Simulation summary

compound, space group, system, expt., theory, remark, result
CLa6O5, C2/m, "neutral O monovacancy (site 3 of 3), 36-atom host supercell, chemical potentials taken from the elemental phases", -, SevenNet-0 (machine-learned potential), -, defect formation energy 6.2 eV
L10 NiFe, P4/mmm, -, "NiFe (alloy, Fm-3m): ordered moment 2.6 μB (for Fe, neutron diffuse scattering)", r²SCAN+rVV10, -, DOS within ~0.4 eV of E_F 0.628 states/eV per atom; spin polarization P close to the Fermi level -57.06 %; maximum local spin moment 2.956 μB
Hg2MgTe3, Cc, -, -, MS-B86bl, -, calculated minimum direct energy gap 0.419 eV
Ga2OTi6, Fm-3m, "(111) face, 18.5 Å thick film", -, SG4, doubtful: it includes the strain energy of another functional's geometry, specific surface energy 2.5 J/m2
Al8CoRu7, Cmmm, "neutral Co-on-Ru antisite defect (site 1 of 4), 32-atom host supercell", -, mBEEF, -, DOS within ~0.4 eV of E_F 0.669 states/eV per atom
Sc4MoAl3, I4/mmm, "neutral Al vacancy (8-fold site), 32-atom cell", -, LDA, -, DOS within ~0.4 eV of E_F 0.735 states/eV per atom
Ga2OSc6, Fm-3m, "neutral Ga-on-Sc antisite defect, 36-atom host supercell, chemical potentials taken from the elemental phases", -, mBEEF, doubtful: it includes the strain energy of another functional's geometry, defect formation energy 0.2 eV
ordered In0.8Ga0.2P, I-4, "(100) face, 9.1 Å thick film", -, r2SCAN, -, conduction band minimum below the vacuum level 3.5 eV
Ag3BaY2, -, "(110) thin film, ca. 8 Å thick, in the ordered crystal's own setting, outermost Ba sites occupied by Eu", -, r2SCAN, -, net spin moment 0.9 μ_B/atom
Pd2Te, I4/mmm, -, -, HSE06, doubtful: it includes the strain energy of another functional's geometry, ΔE_f -0.4 eV atom⁻¹
Al7PSb6, I-4m2, "neutral P-on-Al antisite defect (site 1 of 4), 28-atom host supercell, chemical potentials taken from the elemental phases", -, LDA, doubtful: it includes the strain energy of another functional's geometry, defect formation energy 1.8 eV
Bi2PSn4, R-3m, "(10-11) face, 3.7 Å thick film", -, r²SCAN+rVV10, -, DOS within ~0.2 eV of E_F 0.429 states/eV per atom